DFT results

Bi2ScAlO6 (P4/mmm), at 16 GPa
functional: PBE
m_e*: 0.17 m_0

cubic GaSb, ε_[110] = +0.75%, uniaxial
functional: PBE
volumetric mass density: 5.278 g cm⁻³
average nearest-neighbor distance ⟨d_NN⟩: 2.692 Å
shortest Ga–neighbor distance in the first coordination shell: 2.692 Å
maximum distance from Ga to its first-shell neighbors: 2.698 Å
mean transverse normal strain: -0.178 %
lab value: unstrained GaSb (F-43m): density = 5.619 g/cm³ (single crystal, 293 K)

GeCrTe3, sheet, +4% biaxial strain in its plane
functional: MACE-MPA-0 (machine-learned potential)
E(ε) − E(0): 25.27 meV atom⁻¹
mean in-plane 2D stress (positive = tensile): 2.216 N/m

CsK3Cl4 (Pm-3m), -0.8% biaxial strain in the (001) plane
functional: CHGNet 0.3.0 (machine-learned potential)
lowest optical-branch frequency at the BZ center (negative for an imaginary mode): 26.23 cm-1

C7Nb3Ta4 (R-3m), +1.5% isotropic strain within the (0001) plane
functional: PBEsol
unit-cell edge length a: 3.189 Å
lattice constant c: 53.28 Å
volumetric mass density: 11.54 g cm⁻³
average nearest-neighbor distance ⟨d_NN⟩: 2.228 Å
shortest C–neighbor distance in the first coordination shell: 2.218 Å
maximum distance from C to its first-shell neighbors: 2.250 Å

InGa3TeSe3 (P3m1)
functional: PBE+D3
theoretical E_g^dir: 0.381 eV

CoCuFe3Pd (Amm2)
functional: PET-OMat-S (machine-learned potential)
remark: without LO-TO splitting
ω_max(Γ): 256 cm-1

AlGa3N4 (Amm2), ε_[010] = -1%, uniaxial
functional: HSE06@PBE
theoretical bandgap: 3.57 eV
lab value: Al0.25Ga0.75N (alloy, amorphous): optical gap = 4.1 eV (film, from transmission cutoff near 300 nm, UV-visible transmission)

Fe4LaSb12 (Im-3), +1.5% isotropic strain within the (111) plane
functional: PBEsol
magnetic moment per atom: 0.05 μB per atom

A15 SbTa3
functional: PBE
cell volume per atom: 18.6 Å³/atom
lab value: volume = 18.24 Å³/atom (diffraction)

B2H8Mg (P42nm), -0.5% isotropic strain within the (100) plane
functional: PBEsol
cell volume per atom: 8.4 Å³/atom

TlInS2 (R-3m)
functional: GW (G0W0@PBEsol)
theoretical E_g^dir: 1.692 eV
lab value: TlInS2 (layered, C2/c): smallest direct gap = 2.58 eV (10 K, absorption and reflection spectroscopy)

CoPt3Ni4Si8 (Cm), -1.5% uniaxial strain along [001]
functional: SevenNet-0 (machine-learned potential)
E(ε) − E(0): 0.791 meV atom⁻¹
applied uniaxial stress (σ > 0 for tension): -1.250 GPa

AgCuInSn (Pm)
functional: vdW-DF-cx
remark: doubtful: it includes the strain energy of another functional's geometry
enthalpy of formation: 0.02 eV per atom

ReS2Se2Ti, two-dimensional crystal
functional: MACE-MPA-0 (machine-learned potential)
enthalpy of formation: -0.73 eV per atom

GaB2PAs2 (P3m1)
functional: PBEsol
m_e*: 0.32 m_0

CdZnSe2 (R3m)
functional: LDA
remark: without LO-TO splitting
ω_max(Γ): 231 cm-1

Ge2HfO8Si (C2)
functional: PBE
m_e*: 0.61 m_0

MgS5Zn4 (R3m), +1.5% isotropic strain within the (0001) plane
functional: PET-OMat-S (machine-learned potential)
cell volume per atom: 21.2 Å³/atom

As3Ba4 (I-43d), ε_[001] = -4.5%, uniaxial
functional: PBE
average DOS within approximately ±0.4 eV of the Fermi level: 0.630 states/eV per atom

C2K2Pd (P-3m1)
functional: PBEsol
static relative permittivity: 11.3

CdMgO4Zn2 (P3m1), ε_[11-20] = +2.25%, uniaxial
functional: GW (G0W0@PBEsol)
theoretical bandgap: 1.25 eV

Na2TaNbO6 (R3), +1% uniaxial strain along [0001], other dimensions held
functional: PBE
m_e*: 0.77 m_0

Ge4NiPdPt2 (Pm), ε_[001] = -1.5%, uniaxial
functional: PBEsol
unit-cell edge length a: 5.641 Å
b lattice parameter: 3.641 Å
lattice constant c: 5.959 Å
volumetric mass density: 11.47 g cm⁻³
average nearest-neighbor distance ⟨d_NN⟩: 2.441 Å
shortest Ge–neighbor distance in the first coordination shell: 2.402 Å

Cd4S3SnTe2 (I4mm), at the lattice parameters of Pb4SnS3Te2
functional: TPSS
theoretical bandgap: 0.00 eV

TaTi3Si4 (Pmmm)
functional: PET-OMAD-S (machine-learned potential)
lowest optical-branch frequency at the BZ center (negative for an imaginary mode): -43.41 cm-1

Li5AuCl6 (C2/m)
functional: PET-MAD-S 1.6 (machine-learned potential)
cell volume per atom: 18.6 Å³/atom

AlBi2O6Ru (P4/mmm)
functional: r²SCAN
magnetic moment per atom: 0.13 μB per atom

Ta4Ru2N3 (C2/m)
functional: PBEsol
cell volume per atom: 12.5 Å³/atom

Li4Sb3Br3 (Cm)
functional: PBEsol
theoretical bandgap: 0.00 eV

PbNbO3 (I4/m)
functional: PBE
theoretical bandgap: 0.00 eV

In2GaSb3Se9, sheet
functional: LDA
remark: doubtful
IP: 5.22 eV